DFT results

| Formula | Symmetry | Method | Result | experiment |
|---|---|---|---|---|
| Ag3AuTe2 | P-1, #2 | DFT-HSE06 | calculated band gap with SOC 0.00 eV | Ag3AuTe2 (cubic petzite, I4132): band gap = 0.58 eV (powder, 300 K, UV-Vis-NIR diffuse reflectance) |
| Mg6Pd5Zn | Immm, #71 | DFT-r2SCAN | V/N 15.9 Å3/atom | - |